alpha-potassium tetrahydroaluminate was studied in r²SCAN, where its bulk elastic modulus equals 13 GPa.

Within r²SCAN, Ti6Ga2C [P-3m1] is found to have a bulk elastic modulus of 132 GPa.

Within r²SCAN, YPtCu [Cmcm] is found to have a bulk elastic modulus of 122 GPa.

Experiment gives LaBi (Fm-3m) a bulk modulus of 52 GPa (rock salt (B1), powder, high-pressure synchrotron XRD). rock-salt lanthanum monobismuthide was studied in r2SCAN+rVV10, where its bulk elastic modulus equals 53 GPa.

Ni5(PO4)4 [P-1] was studied in r2SCAN+U, where its bulk elastic modulus equals 80 GPa.

Within r²SCAN, CdZnTe2 [I-42d] is found to have a bulk elastic modulus of 45 GPa.

SnVO(PO4) [P-1] was studied in r2SCAN+U, where its bulk elastic modulus equals 81 GPa.

When Ca2SiO4 (P21/c) is measured, the bulk modulus is 103 GPa (powder). Within r²SCAN, γ-calcium orthosilicate [Pnma] is found to have a bulk elastic modulus of 99 GPa.

Gd3InO6 [Ia-3] was studied in r²SCAN, where its bulk elastic modulus equals 144 GPa.

LiScSe2 [R-3m] was studied in r2SCAN+rVV10, where its bulk elastic modulus equals 52 GPa.

Within r²SCAN, Li4BeF6 [P-1] is found to have a bulk elastic modulus of 36 GPa.

FeSbS [P21/c] was studied in r2SCAN+rVV10, where its bulk elastic modulus equals 134 GPa.

FeCo4Al3 [P4/mmm] was studied in r²SCAN, where its bulk elastic modulus equals 192 GPa.

Sc6Fe2In [Immm] was studied in r²SCAN, where its bulk elastic modulus equals 67 GPa.

YFeW2O8 [P-1] was studied in r2SCAN+U, where its bulk elastic modulus equals 138 GPa.

NdNiSn [Pnma] was studied in r²SCAN, where its bulk elastic modulus equals 85 GPa.

Within r²SCAN, Nb3N2 [Immm] is found to have a bulk elastic modulus of 277 GPa.

Within r²SCAN, HfZr3Se6 [C2/m] is found to have a bulk elastic modulus of 72 GPa.

Within r²SCAN, SrRhCd [Pnma] is found to have a bulk elastic modulus of 62 GPa.

KLi2As [Pmmn] was studied in r²SCAN, where its bulk elastic modulus equals 22 GPa.

TaAsTe [Immm] was studied in r2SCAN+rVV10, where its bulk elastic modulus equals 109 GPa.

Ge3Te2S [P-3m1] was studied in r2SCAN+rVV10, where its bulk elastic modulus equals 59 GPa.

Within r2SCAN+U, Y2Mo2O7 [I41/a] is found to have a bulk elastic modulus of 195 GPa.

LiAg4F5 [I4] was studied in r2SCAN+rVV10, where its bulk elastic modulus equals 73 GPa.

Within r²SCAN, Nd3P2Te [P-3m1] is found to have a bulk elastic modulus of 75 GPa.

SrCu2S2 [P-3m1] was studied in r²SCAN, where its bulk elastic modulus equals 77 GPa.

Within r²SCAN, Ca3Al2P4 [C2/c] is found to have a bulk elastic modulus of 62 GPa.

Within r2SCAN+rVV10, KSbS2 [C2/c] is found to have a bulk elastic modulus of 21 GPa.

As measured, LiNO3 (R-3c) has a bulk modulus of 40 GPa. LiNO3 [R-3c] was studied in r2SCAN+rVV10, where its bulk elastic modulus equals 51 GPa.

Within r²SCAN, La3FeInS7 [P63] is found to have a bulk elastic modulus of 55 GPa.

Within r²SCAN, ScTiCo2 [Fm-3m] is found to have a bulk elastic modulus of 129 GPa.

CaInF5 [C2/c] was studied in r²SCAN, where its bulk elastic modulus equals 101 GPa.